Within HSE06, monoclinic Pb3Ge3S2Se2Te2 (Cm, monoclinic) is found to have an atomic volume of 28.1 Å^3/atom.
rhombohedral PbSb2SnO6 (R3, rhombohedral) was studied in HSE06, where its atomic volume equals 19.1 Å^3/atom.
Within rVV10, AgHS (Aem2) (+0.75% biaxial strain in the (100) plane) is found to have an atomic volume of 18.8 Å^3/atom.
Within r2SCAN, YZr5Al4 (P4/mmm) is found to have an atomic volume of 20.7 Å^3/atom.
Within r2SCAN, cubic TaCo2Ga (Fm-3m, cubic) is found to have an atomic volume of 12.9 Å^3/atom. As measured, it has a volume of 12.99 Å³/atom (diffraction).
Within HISS, rhombohedral Sc3Pb2 (R-3m, rhombohedral) is found to have an atomic volume of 27.2 Å^3/atom.
rhombohedral Zr2V3Mn (R-3m, rhombohedral) was studied in LDA, where its atomic volume equals 15.0 Å^3/atom.
Within LAK, Li6OTe2 (Fm-3m) (remark: doubtful: the cell isn't fully relaxed) is found to have an atomic volume of 17.8 Å^3/atom.